Compound, Space group, Case, measured, Theory, Remark, Result
HfTi4Mn, C2/m, -1.2% biaxial strain parallel to (001), -, HSE06, -, theoretical energy band gap 0.00 eV
Ti5S2Se6Te2, P3m1, -, -, r²SCAN+rVV10, -, lowest optical-branch frequency at the BZ center (negative for an imaginary mode) 15.59 1/cm
InAl3Sb4, I-42m, -, -, r²SCAN, -, ΔE_f -0.26 eV atom⁻¹
Sn2Cd3STe4, R3m, -, -, PET-OMAD-S (machine-learned potential), -, ΔE_f -0.26 eV atom⁻¹
ZnSn3O4, Pmm2, -, -, PBEsol+SOC, -, theoretical minimum direct band gap 1.647 eV
TaIr, Cmcm, -, TaIr (Pmma): volume 15.47 Å³/atom (diffraction), rSCAN, -, V/N 16.5 Å^3/atom
Ni2AgAu, P2/m, -, -, PBEsol, -, ΔE_f 0.21 eV atom⁻¹
PdAlTe4, C2/m, "(001) biaxial strain, ε_∥ = -2.4%, ε_⊥ = 0", -, r²SCAN, -, mean nearest-neighbour distance 2.701 angstrom; min. Te–1NN distance 2.667 angstrom; distance from Te to its farthest first-shell neighbor 2.759 angstrom
CdSn2O5, Cmcm, -, -, PBEsol, without LO-TO splitting, highest-frequency Γ mode without LO–TO splitting 717 1/cm
Ag2Ga2S3Se, C2, -, -, r²SCAN, -, lowest optical-branch frequency at the BZ center (negative for an imaginary mode) 26.22 1/cm
Zn3ScAlS6, R3m, -, -, PET-OMAD-S+D3(BJ) (machine-learned potential), -, K_0 76 GPa
ZrNbN2, P4/mmm, -, -, optB88-vdW, -, density of states within about 0.4 eV of the Fermi energy 0.471 states/eV per atom
SrNiZn2, R3m, at the lattice parameters of SrNiCu2, -, PBEsol, -, density of states within about 0.2 eV of the Fermi energy 0.530 states/eV per atom; avg. Fermi velocity v_F 5.553 10⁵ m/s
ordered GaP0.25As0.75, I-42m, at the lattice parameters of Al4PAs3, "GaP0.25As0.75 (alloy, F-43m): band gap 1.72 eV (film, photoluminescence)", HSE06, -, theoretical minimum direct band gap 1.648 eV
Lu3GeSe2, Immm, -, -, r²SCAN, -, V/N 22.8 Å^3/atom
B5N2SbPAs, Cm, -, -, PBEsol, doubtful: the cell and its end members may not have kept one structure, mixing energy relative to B5N2P2As and B5N2Sb2As in the Cm structure 12.29 meV/atom
YInS3, R3c, -, -, PBEsol, -, direction-averaged optical dielectric constant 7.855; static refractive index n(0) averaged over directions 2.803; double refraction (n_e − n_o) -0.006
HfPtNiCu, Pmmm, -, -, PBEsol, -, ΔE_f -0.51 eV atom⁻¹
TaMnRu2, P4/mmm, -, -, PET-OMat-S (machine-learned potential), -, V/N 14.8 Å^3/atom
La2Pt4ZnAg3, C222, -1% biaxial strain parallel to (100), -, r²SCAN, -, distance from Zn to its farthest first-shell neighbor 2.859 angstrom; strain perpendicular to the (100) plane 1.143 %
CsKNaAu3Bi2, R3m, -, -, PBEsol, -, V/N 30.0 Å^3/atom
Ba2Sc2P2C, I4/mmm, -, -, r²SCAN, without LO-TO splitting, highest-frequency Γ mode without LO–TO splitting 430 1/cm
ordered CdS0.2Te0.8, Imm2, -, -, PBEsol, -, V/N 32.0 Å^3/atom
Hf2ZrTaTi8, C2/m, -, -, PBEsol, -, ΔE_f 0.03 eV atom⁻¹